DFT results

Q: What does r2SCAN give for LuAlB₄ (lutetium aluminum boride) [No. 55]?
A: The cell volume per atom is 9.8 Å3/atom.
In the lab, it shows a volume of 9.88 Å³/atom (299 K, diffraction).

Task: estimate the HSEsol result for CsAg₃S₂ (cesium silver sulfide) [No. 166].
Answer: cell volume per atom 34.2 Å3/atom
Experimentally, CsAg3S2 (C2/m) has a volume of 24.09 Å³/atom (diffraction).

Q: What does r2SCAN give for PtAuF₆ (platinum gold fluoride) [No. 2]?
A: The cell volume per atom is 13.9 Å3/atom.

Task: estimate the PBE result for La₂MnScO₆ (lanthanum manganese scandium oxide) [No. 14].
Answer: cell volume per atom 13.0 Å3/atom